MnNbV2O6 (R3, rhombohedral) by r2SCAN+rVV10 -> crystallographic density D_x 5.31 g/cm3, signed distance to the hull of all other phases (positive above) 21 meV atom⁻¹, E_coh per atom 6.31 eV per atom
La3YMg2Hf2O12 (P1, triclinic) by r2SCAN meta-GGA -> magnetization M 0.00 Bohr magnetons per atom
Ba2Pt9Ag2Cd6 (R-3m) by r2SCAN meta-GGA -> formation enthalpy -0.48 eV per atom
Cd3Mn2O5 (C2/m) by r2SCAN+U -> crystallographic density D_x 7.13 g/cm3, signed distance to the hull of all other phases (positive above) 24 meV atom⁻¹
La3Sb (Pm-3m, cubic) by r2SCAN meta-GGA -> magnetization M 0.00 Bohr magnetons per atom
SrBe2N2 (P-3m1) by r2SCAN+rVV10 -> formation enthalpy -1.00 eV per atom
Zn2VO4 (Imma, orthorhombic) by GGA-PBE -> crystallographic density D_x 5.35 g/cm3, signed distance to the hull of all other phases (positive above) 65 meV atom⁻¹, E_coh per atom 4.63 eV per atom; vs measured: Zn2VO4 (Fd-3m): density = 5200 kg/m³
CoNi2H2 (Immm) by r2SCAN meta-GGA -> formation enthalpy 0.06 eV per atom
Rb2AgH3 (P21/c) by r2SCAN meta-GGA -> formation enthalpy -0.17 eV per atom
Y3C2Cl (P-3m1, trigonal) by r2SCAN meta-GGA -> atomic volume 18.8 Å³ per atom
Ba2Rh2IrB2 (Cmcm, orthorhombic) by r2SCAN meta-GGA -> shear elastic modulus 43 GPa, Young's modulus E 115 GPa
Pd2HgSb2 (P63/mmc, hexagonal) by r2SCAN+rVV10 -> bulk modulus 101 GPa
Sc6FeSb2 (P-62m, hexagonal) by GGA-PBE -> bulk modulus 75 GPa
Ca2Pt9B5 (P3m1) by r2SCAN meta-GGA -> formation enthalpy -0.56 eV per atom
Pt5ZnSi (P4/mmm, tetragonal) by r2SCAN meta-GGA -> magnetization M 0.00 Bohr magnetons per atom
Cs3Mg2F7 (I4/mmm, tetragonal) by HSE06 hybrid DFT -> calculated VBM–CBM gap 8.60 eV
CdB2O4 (C2, monoclinic) by r2SCAN meta-GGA -> crystallographic density D_x 5.32 g/cm3, E_coh per atom 5.77 eV per atom
Sc2(SO4)3 (R-3c) by r2SCAN meta-GGA -> crystallographic density D_x 2.49 g/cm3, signed distance to the hull of all other phases (positive above) -324 meV atom⁻¹, E_coh per atom 5.25 eV per atom; vs measured: Sc2(SO4)3 (R-3): density = 2.579 g/cm³
LiBeN (Pnma, orthorhombic) by HSE06 hybrid DFT -> atomic volume 6.8 Å³ per atom; vs measured: LiBeN (P21/c): volume = 8.58 Å³/atom (diffraction)
Rb3LuBr6 (R-3c, rhombohedral) by GGA-PBE -> crystallographic density D_x 3.63 g/cm3, signed distance to the hull of all other phases (positive above) -41 meV atom⁻¹, E_coh per atom 3.32 eV per atom
Na2HfO3 (C2/m, monoclinic) by r2SCAN meta-GGA -> magnetization M 0.00 Bohr magnetons per atom
RbBi2BrF6 (C2/m) by HSE06 hybrid DFT -> calculated minimum direct band gap 5.20 eV
Ca3Mn2Ag2Bi4 (C2, monoclinic) by r2SCAN+rVV10 -> magnetization M 0.00 Bohr magnetons per atom
AgZr2Se4 (P-3m1) by r2SCAN+D4 -> formation enthalpy -1.23 eV per atom